Calculated properties

When cubic BaZrO3 [Pm-3m] (at 8 GPa, started as Pm-3m) is calculated with rigid-ion Morse (force field), the volume per atom is 14.2 Å3/atom. Experimentally, BaZrO3 (Pm-3m) at ambient pressure has a volume of 14.73 Å³/atom (diffraction).